First-principles data

Nb₄AlTe₈ (space group F4̄3m, cubic), (111) biaxial strain, ε = +3%; optB88-vdW; calculated band gap 0.00 eV
ordered In₀.₅Al₀.₅Sb (space group P4̄m2, tetragonal), under +4.5% shear between [001] and [110]; SCAN; calculated band gap 0.55 eV
vacancy-ordered double perovskite Cs2PtBr6 (space group Fm-3m); HSE06@PBE; calculated band gap 2.38 eV; vs lab value: optical gap 1.88 eV (powder)
LaZnPO (space group P4/nmm, tetragonal); LDA; calculated band gap 0.48 eV; vs lab value: band gap 1.5 eV (approximate)
Al₂B₂N₃As (space group P3m1, trigonal), same cell size and shape as Al₂B₂N₃P; PBE+D3; calculated band gap 0.00 eV
ScGaO3 (space group R3c); GW (G₀W₀@PBE); calculated band gap 5.16 eV
AlBP₂ (space group R3m, rhombohedral); GW (G₀W₀@PBE); calculated band gap 1.18 eV
CdZn₂O₃ (space group P6₃mc, hexagonal), +1.6% [0001] uniaxial strain; GGA-PBEsol (remark: doubtful: the gap is so narrow that the bands may be crossed or inverted); calculated band gap 0.05 eV
ordered Mg₀.₂₅Zn₀.₇₅O (space group P3m1, trigonal); PBE+D3; calculated band gap 1.21 eV; vs lab value: Mg0.25Zn0.75O (alloy, P63mc): band gap 3.83 eV (film, optical absorption)
LiPd4Au2Cd (space group Pmmm); LDA; calculated band gap 0.00 eV
ordered W₀.₅Mo₀.₅O₃, freestanding sheet, isotropic in-plane strain of -0.8%; HSE06@PBE; calculated band gap 2.72 eV
PbZrO₂Se (space group P4mm, tetragonal), (100) biaxial strain, ε = +2%; PBE0@PBE; calculated band gap 3.63 eV
Y3TlP4 (space group Pm-3m); r²SCAN; calculated band gap 0.00 eV
Pb₂Si₃C₄Ge (space group P3m1, trigonal); r²SCAN+rVV10; calculated band gap 0.00 eV
ordered Ga₀.₇₅Al₀.₂₅P (space group P3m1, trigonal); HSE06@PBE; calculated band gap 2.17 eV
GeSnO4 (space group P-4m2); HSE06@PBE; calculated band gap 2.07 eV
ZrVCl₆ (space group Fm3̄m, cubic); GGA-PBEsol (remark: not the ground state); calculated band gap 0.41 eV
Hf₃Co₂Si₃ (space group Cmcm, orthorhombic), (001) plane strained biaxially by +2%, remaining dimensions unchanged; PW91; calculated band gap 0.00 eV
TiMoS₄ (space group P6̄m2, hexagonal), under +1.5% shear between [112̄0] and [11̄00]; r²SCAN+D3(BJ); calculated band gap 0.00 eV
rock-salt TiB (space group Fm3̄m, cubic); GGA-PBEsol; calculated band gap 0.00 eV; vs lab value: TiB (Pnma): band gap 0 eV (a metal, no gap)
In3GaSe4 (space group P3m1), +2% uniaxial strain along [1-100], other dimensions held; PBE0@PBE; calculated band gap 1.42 eV
La₂SSe₂ (space group P6̄m2, hexagonal), (101̄0) plane strained biaxially by +2.4%, remaining dimensions unchanged; GW (G₀W₀@PBE); calculated band gap 2.02 eV
BaAg₂ZrTe₄ (space group Cmm2, orthorhombic), at p = 2 GPa; HSE06@PBE; calculated band gap 1.58 eV
ordered Mg₀.₅Cd₀.₅Te (space group P3m1, trigonal), under +4.5% shear between [11̄00] and [0001]; HSE06@PBE; calculated band gap 1.91 eV
Au4PdIn2Sn (space group Pmm2); GGA-PBE; calculated band gap 0.00 eV
Hg₂P₃Cl (space group C2/c, monoclinic), under uniaxial strain of +1.6% in the [100] direction, other dimensions fixed; LDA; calculated band gap 0.93 eV
ordered W₀.₅Mo₀.₅Te₂ (space group P6̄m2, hexagonal), (0001) biaxial strain, ε = -1.6%; HSE06@PBE; calculated band gap 1.06 eV
YAlN₂ (space group P4/mmm, tetragonal); HSEsol; calculated band gap 1.57 eV
MnZrO₃ (space group R3c, rhombohedral), (0001) plane strained biaxially by -3%, remaining dimensions unchanged; r²SCAN; calculated band gap 2.52 eV
Li₂NbAsO₆ (space group R3, rhombohedral); PW91; calculated band gap 3.01 eV
GeSi3O8 (space group P3m1); HSE06@PBE; calculated band gap 6.66 eV
cubic Li₃Sb; HSE06@PBE; calculated band gap 1.19 eV; vs lab value: band gap 1.25 eV (β)